| Compound | Symmetry | System | observed | Functional | Result |
|---|---|---|---|---|---|
| tetragonal MnCoNi6 | No. 123 | +0.8% biaxial strain in the (001) plane | - | DFT-PBEsol | cell parameter a 3.514 angstrom; c lattice constant 6.941 angstrom; crystal density 9.027 g/cm³; mean nearest-neighbour distance 2.452 angstrom; shortest center-to-vertex distance in the Co coordination polyhedron 2.441 angstrom; maximum first-shell bond length around cobalt 2.485 angstrom |
| W3Mo5N8 | Cm | +3% biaxial strain in the (001) plane | - | DFT-PBE | cell parameter a 10.25 angstrom; unit cell dimension b 5.920 angstrom; c lattice constant 5.586 angstrom; crystal density 11.21 g/cm³; mean nearest-neighbour distance 2.168 angstrom; shortest center-to-vertex distance in the W coordination polyhedron 2.139 angstrom |
| tetragonal MgPd6Au | No. 123 | +4.5% biaxial strain in the (110) plane | - | DFT-PBEsol | cell parameter a 3.937 angstrom; c lattice constant 8.200 angstrom; crystal density 11.27 g/cm³; mean nearest-neighbour distance 2.675 angstrom; shortest center-to-vertex distance in the Pd coordination polyhedron 2.675 angstrom; maximum first-shell bond length around palladium 2.888 angstrom |
| Pb2HfZrO6 | P4/mmm | - | - | DFT-r2SCAN | cell parameter a 5.855 angstrom; c lattice constant 4.140 angstrom; crystal density 9.128 g/cm³; mean nearest-neighbour distance 2.235 angstrom |
| TiAl2 | Cmmm | +1% uniaxial strain along [010] | TiAl2 (Cmmm): a = 3.959, b = 12.094 Å (diffraction, on the paper's own axes); unstrained TiAl2 (I41/amd): density 3.512 g/cm³ (X-ray density) | DFT-PBE | cell parameter a 3.923 angstrom; unit cell dimension b 12.27 angstrom; c lattice constant 3.997 angstrom; crystal density 3.515 g/cm³; mean nearest-neighbour distance 2.739 angstrom; shortest center-to-vertex distance in the Al coordination polyhedron 2.724 angstrom |
| tetragonal Li2FeCoP2 | No. 115 | -0.5% biaxial strain in the (001) plane | - | DFT-PBE | cell parameter a 3.655 angstrom; c lattice constant 5.853 angstrom; crystal density 4.047 g/cm³; mean nearest-neighbour distance 2.338 angstrom; shortest center-to-vertex distance in the Li coordination polyhedron 2.598 angstrom; maximum first-shell bond length around lithium 2.721 angstrom |
| orthorhombic Hf2ZrNbN4 | No. 65 | -1.5% uniaxial strain along [001] | - | DFT-r2SCAN | cell parameter a 6.421 angstrom; unit cell dimension b 9.047 angstrom; c lattice constant 3.143 angstrom; crystal density 10.86 g/cm³; mean nearest-neighbour distance 2.246 angstrom; shortest center-to-vertex distance in the N coordination polyhedron 2.246 angstrom |
| cubic ordered BaZr0.5Ti0.5O3 | No. 225 | - | - | DFT-PBE | cell parameter a 8.242 angstrom; crystal density 6.048 g/cm³; mean nearest-neighbour distance 2.197 angstrom |
| Cr2MnAl3O9 | P21 | - | - | PBE+U | cell parameter a 5.039 angstrom; unit cell dimension b 11.54 angstrom; c lattice constant 5.765 angstrom; conventional unit cell angle β 107.9 deg |
| Pd2Ge | P63/mmc | at 6 GPa | Pd2Ge (Fe2P type, P-62m) at ambient pressure: density 10.69 g/cm³ (X-ray density) | DFT-PBEsol | cell parameter a 4.231 angstrom; c lattice constant 5.483 angstrom; crystal density 11.15 g/cm³; mean nearest-neighbour distance 2.542 angstrom; average first-shell bond length around the Pd site 2.749 angstrom |
| trigonal ordered Ga0.5Al0.5P | No. 156 | +1% uniaxial strain along [1-100] | - | DFT-PBEsol | cell parameter a 3.878 angstrom; c lattice constant 6.329 angstrom; crystal density 3.218 g/cm³; mean nearest-neighbour distance 2.365 angstrom; shortest center-to-vertex distance in the Ga coordination polyhedron 2.366 angstrom; maximum first-shell bond length around gallium 2.373 angstrom |
| YLuTa2O8 | P2 | - | - | DFT-r2SCAN | cell parameter a 5.094 angstrom; unit cell dimension b 5.445 angstrom; c lattice constant 5.281 angstrom; crystal density 8.597 g/cm³; mean nearest-neighbour distance 1.975 angstrom; conventional unit cell angle β 96.30 deg |
| Co2Ni3Al5 | Cmmm | - | - | DFT-PBEsol | cell parameter a 4.041 angstrom; unit cell dimension b 20.23 angstrom; c lattice constant 2.823 angstrom; crystal density 6.171 g/cm³; mean nearest-neighbour distance 2.454 angstrom |
| tetragonal LaYAl2O6 | No. 123 | +3% biaxial strain in the (001) plane | - | DFT-PBE | cell parameter a 5.496 angstrom; c lattice constant 3.691 angstrom; crystal density 5.626 g/cm³; mean nearest-neighbour distance 2.052 angstrom; shortest center-to-vertex distance in the O coordination polyhedron 1.846 angstrom; maximum first-shell bond length around oxygen 1.944 angstrom |
| tetragonal TaN | No. 109 | +1% biaxial strain in the (001) plane | unstrained TaN (ε, hexagonal, P-62m): density 13800 kg/m³ | DFT-r2SCAN | cell parameter a 2.935 angstrom; c lattice constant 10.21 angstrom; crystal density 14.73 g/cm³; mean nearest-neighbour distance 2.236 angstrom; shortest center-to-vertex distance in the N coordination polyhedron 2.236 angstrom; maximum first-shell bond length around nitrogen 2.262 angstrom |
| rhombohedral ordered In0.5GaAl0.5O3 | No. 146 | - | - | DFT-PBEsol | cell parameter a 5.078 angstrom; c lattice constant 13.64 angstrom; crystal density 6.169 g/cm³; mean nearest-neighbour distance 1.936 angstrom |
| HfSnS4 | P-3m1 | -1.2% biaxial strain in the (0001) plane | - | PBE+D3(BJ) | cell parameter a 3.593 angstrom; c lattice constant 11.67 angstrom; crystal density 5.417 g/cm³; mean nearest-neighbour distance 2.550 angstrom; shortest center-to-vertex distance in the Sn coordination polyhedron 2.562 angstrom; maximum first-shell bond length around tin 2.562 angstrom |
| wurtzite ZnS | - | -0.5% biaxial strain in the (0001) plane | unstrained ZnS (hexagonal, P63mc): a = 3.823, c = 6.261 Å (299 K); unstrained ZnS (wurtzite 2H, P63mc): density 4.09 g/cm³ (X-ray density) | DFT-PBE | cell parameter a 3.827 angstrom; c lattice constant 6.326 angstrom; crystal density 4.033 g/cm³; mean nearest-neighbour distance 2.351 angstrom; shortest center-to-vertex distance in the S coordination polyhedron 2.351 angstrom; maximum first-shell bond length around sulfur 2.360 angstrom |
| orthorhombic ordered Ba0.5Sr0.5Hf0.5Ti0.5O3 | No. 25 | - | - | DFT (LDA) | cell parameter a 5.626 angstrom; unit cell dimension b 5.630 angstrom; c lattice constant 4.056 angstrom; crystal density 7.074 g/cm³; mean nearest-neighbour distance 2.095 angstrom; shortest center-to-vertex distance in the Hf coordination polyhedron 2.011 angstrom |
| tetragonal Sr2TiNbO6 | No. 87 | -1.5% biaxial strain in the (001) plane | - | DFT-PBEsol | cell parameter a 5.495 angstrom; c lattice constant 8.023 angstrom; crystal density 5.647 g/cm³; mean nearest-neighbour distance 2.092 angstrom; shortest center-to-vertex distance in the Ti coordination polyhedron 1.948 angstrom; maximum first-shell bond length around titanium 1.997 angstrom |
| GeSe | - | isolated sheet | - | DFT-PBE | cell parameter a 3.978 angstrom; unit cell dimension b 4.243 angstrom; mean nearest-neighbour distance 2.539 angstrom; geometric thickness (center to center of the outermost atoms) 2.617 angstrom; shortest center-to-vertex distance in the Se coordination polyhedron 2.539 angstrom; maximum first-shell bond length around selenium 2.666 angstrom |
| trigonal NbWMo2S8 | No. 156 | +1.5% biaxial strain in the (0001) plane | - | PBE+D3(BJ) | cell parameter a 3.234 angstrom; c lattice constant 23.91 angstrom; crystal density 5.559 g/cm³; mean nearest-neighbour distance 2.428 angstrom; shortest center-to-vertex distance in the S coordination polyhedron 2.417 angstrom; maximum first-shell bond length around sulfur 2.451 angstrom |
| 2H-GaSb | - | at 4 GPa | GaSb (F-43m) at ambient pressure: density 5.6137 g/cm³ (single crystal, 298 K) | DFT-PBEsol | cell parameter a 4.210 angstrom; c lattice constant 6.947 angstrom; crystal density 5.963 g/cm³; mean nearest-neighbour distance 2.585 angstrom; shortest center-to-vertex distance in the Sb coordination polyhedron 2.585 angstrom; maximum first-shell bond length around antimony 2.595 angstrom |
| tetragonal Al3NAs2 | No. 119 | - | - | DFT-PBE | cell parameter a 3.760 angstrom; c lattice constant 15.42 angstrom; crystal density 3.728 g/cm³; mean nearest-neighbour distance 2.232 angstrom |